DFT results

Ca4GeN4 (P21/c), (010) plane strained biaxially by +1.5%
functional: r2SCAN+D3(BJ)-ATM
calculated E_gap: 1.8 eV

CoNi3Al4 (R3)
functional: MS2
calculated E_gap: 0.0 eV

AlSc2 (P63/mmc)
functional: AM05
calculated E_gap: 0.0 eV

NbBiSe4, freestanding sheet, uniaxial strain εyy = +0.75%, y in-plane and ⊥ shortest lattice vector
functional: LDA
calculated E_gap: 0.0 eV

AlCuAuNi (F-43m)
functional: WC
calculated E_gap: 0.0 eV

Bi2CoGeO6 (R3), (0001) plane strained biaxially by -2.25%
functional: LDA+U
calculated E_gap: 1.7 eV

W3NbS8 (Pmm2), (010) plane strained biaxially by +3.6%
functional: LAK
calculated E_gap: 0.0 eV

NbC (P-6m2)
functional: TPSS
calculated E_gap: 0.0 eV
expt.: NbC (Fm-3m): band gap 0 eV (a metal, no gap)

WMoTe4 (P-6m2), at 1.5 GPa
functional: GW (G0W0 from PBE)
calculated E_gap: 0.9 eV

AlGa2N3 (Imm2)
functional: LDA (VWN)
calculated E_gap: 2.5 eV
expt.: AlGa2N3 (alloy, P63mc): band gap 4.09 eV (film, photoluminescence peak)

Zr2NbAlH6 (Amm2), under 1.5 GPa pressure
functional: optB88-vdW
calculated E_gap: 0.0 eV

K2CoPtF6 (P4/mmm)
functional: LDA
calculated E_gap: 0.0 eV

VBr2 (P-3m1), in the unit cell of VI2
functional: PBEsol
calculated E_gap: 0.9 eV

In2GaP3 (P3m1), +1.5% biaxial strain in the (0001) plane
functional: HSE06@PBE
calculated E_gap: 1.2 eV

zincblende ZnSe
functional: GW (G0W0 from PBE)
calculated E_gap: 2.4 eV
expt.: band gap 2.7 eV (p-type)

Au2GaAlS4 (I-4)
functional: HSE06@PBE
calculated E_gap: 1.2 eV

Hf2CaBaO6 (Pm), under uniaxial strain of +0.75% in the [010] direction
functional: PBEsol
calculated E_gap: 3.4 eV

AlGa7P3As5 (Cm)
functional: r²SCAN
calculated E_gap: 1.3 eV

Ni3Co3MoTa (Pm)
functional: WC
calculated E_gap: 0.0 eV

CaCl2 (Fm-3m)
functional: PW91
calculated E_gap: 4.9 eV
expt.: CaCl2 (Pnnm): band gap 10.5 eV (single crystal, XPS and quantum yield)

Al2NP (P3m1)
functional: HSE06
calculated E_gap: 0.2 eV

AuAl2Bi2 (C2/c)
functional: PBEsol
calculated E_gap: 0.0 eV

GeSi2O6 (C222)
functional: r2SCAN+D3(BJ)
calculated E_gap: 5.4 eV

FeSrCO2 (P4/mmm)
functional: vdW-DF-C09
calculated E_gap: 0.0 eV